- RuCoNiSi6 (P3m1), +2% biaxial strain in the (0001) plane: DFT-PBEsol V/N 13.7 Å³ per atom
- CuCo2O2S2 (Imma), +1% uniaxial strain along [001]: DFT-PBEsol V/N 11.5 Å³ per atom
- MoN2 (P6_3/mmc): PET-OMat-S (machine-learned potential) frequency of the lowest Γ-point optical mode (negative values denote imaginary frequencies) 165.6 cm⁻¹
- NaLiNb2O6 (R3): MACE-MPA-0 (machine-learned potential) V/N 12.0 Å³ per atom
- TaRuCoAl (P4mm): DFT-r2SCAN density of states N(E) averaged over approximately EF ± 0.2 eV 0.500 states/eV per atom, average Fermi velocity 3.436 10⁵ m/s, modulus of rigidity (Hill average) 101.9 GPa, VRH-averaged elastic modulus E 265.5 GPa, elastic tensor component C11 343.1 GPa, elastic tensor component C12 187.9 GPa
- InGaPAs (R3m), -0.5% biaxial strain in the (0001) plane: HSE06@PBE calculated VBM–CBM gap 0.79 eV
- Sr3MnSi5O14 (P321): DFT-r2SCAN magnetic moment per atom 0.22 μ_B/atom
- trigonal Se (P3_221), -1.6% uniaxial strain along [11-20]: PBE+D3(BJ) avg. transverse strain εT 0.368 %
- ScGe2SbTe5 (P3m1): DFT (LDA) ΔHf -0.43 eV/atom
- SiO2 (Pna2_1): WC bulk modulus B 22 GPa [measured: SiO2 (amorphous, fused silica): bulk modulus 37 GPa (298 K, adiabatic)]
- InGa3Al2P6 (P-4m2): PET-OMat-S (machine-learned potential) elastic tensor component C44 57.36 GPa, Poisson's ratio (Hill) 0.249, empirically estimated Vickers hardness 6.788 GPa, isotropic aggregate VP 6.121 km s⁻¹, aggregate shear-wave velocity VS 3.539 km s⁻¹, Debye temperature from elastic constants 419.1 K
- SnPbZr2O6 (Pmm2): DFT-PBEsol orientationally averaged effective hole mass (harmonic average) 0.546 mₑ
- auricupride (AuCu3), +1% uniaxial strain along [001]: DFT-PBEsol density of states N(E) averaged over approximately EF ± 0.2 eV 0.294 states/eV per atom, average Fermi velocity 8.464 10⁵ m/s, total energy per atom referenced to zero strain 0.255 meV/atom, uniaxial stress σ (positive in tension) 0.846 GPa
- ZnSiN2 (R3m), +1.6% biaxial strain in the (0001) plane, other dimensions held: PET-OMAD-S (machine-learned potential) (remark: without LO-TO splitting) maximum zone-center phonon frequency (no LO-TO splitting) 988 cm⁻¹
- In2AuGaP4 (Pmm2), +2.4% biaxial strain in the (100) plane: DFT-PBEsol maximum first-shell Ga–neighbour separation r_max 2.396 angstrom, ε⊥ (normal to the (100) plane) -1.931 %
- Ca4Se3Te (Cm): HSE06@PBE calculated Eg^dir 3.308 eV
- MnFe2 (Fmmm), -1.5% biaxial strain in the (001) plane: DFT-r2SCAN density of states N(E) averaged over approximately EF ± 0.2 eV 0.809 states/eV per atom, average Fermi velocity 3.568 10⁵ m/s, spin polarisation of the electronic states near the Fermi level 48.87 %, maximum local spin moment 2.407 μ_B
- Al2TaNbN4O2 (P1): GW (G0W0@PBE) calculated VBM–CBM gap 4.46 eV
- Ti2C (Fd-3m): DFT-PBE calculated VBM–CBM gap 0.00 eV
- NbSSe (P-3m1): LDA (VWN) calculated VBM–CBM gap 0.00 eV
- PbTi2SnO6 (Fm-3m): DFT-r2SCAN orientationally averaged effective hole mass (harmonic average) 0.414 mₑ
- ScAlO3 (R32): SevenNet-0 (machine-learned potential) elastic tensor component C44 94.94 GPa, Poisson's ratio (Hill) 0.288, isotropic aggregate VP 9.165 km s⁻¹, aggregate shear-wave velocity VS 5.004 km s⁻¹, Debye temperature from elastic constants 763.6 K [measured: ScAlO3 (perovskite, Pnma): longitudinal speed of sound 10.08 km/s (isotropic aggregate), transverse speed of sound 5.72 km/s (isotropic aggregate)]
- Se3Cl2 (P21/c): DFT (LDA) (remark: doubtful: it includes the strain energy of another functional's geometry) ΔHf -0.27 eV/atom
- TaAl5 (R-3c): DFT-PBE density ρ 5.350 g cm⁻³, mean nearest-neighbour distance 2.755 angstrom, unit cell dimension a 5.051 angstrom, c 26.63 angstrom, average distance from the Ta site to its 12 nearest neighbors 2.843 angstrom
- Ag2O3 (Fdd2): DFT-PBE unit cell dimension a 10.58 angstrom, unit-cell edge length b 12.95 angstrom, c 3.851 angstrom, density ρ 6.636 g cm⁻³, mean nearest-neighbour distance 2.002 angstrom, minimum first-shell coordination distance d_min of Ag 1.980 angstrom [measured: a = 10.49, b = 12.869, c = 3.664 Å (diffraction, on the paper's own axes), density 7.084 g/cm³]
- BaMgTe4 (P21/c): DFT-PBEsol (remark: doubtful) orientationally averaged effective hole mass (harmonic average) 0.417 mₑ
- wurtzite CdS, +1.2% biaxial strain in the (0001) plane: DFT-PBEsol V/N 25.1 Å³ per atom [measured: unstrained CdS (P63mc): volume 25.12 Å³/atom (diffraction)]
- SrIn (Pm-3m): DFT-r2SCAN calculated VBM–CBM gap 0.00 eV
- CoAgCu6 (P4/mmm): SevenNet-0 (machine-learned potential) frequency of the lowest Γ-point optical mode (negative values denote imaginary frequencies) 92.97 cm⁻¹
- NaAsF6 (Fm-3m), on the lattice of NaSbF6: r2SCANh calculated VBM–CBM gap 6.88 eV
- Co8Si3Ge (Pm), spins ferromagnetic: DFT-r2SCAN magnetic moment per atom 0.53 μ_B/atom
- rhombohedral Sb (R-3m): DFT-r2SCAN V/N 31.5 Å³ per atom [measured: volume 30.14 Å³/atom (diffraction)]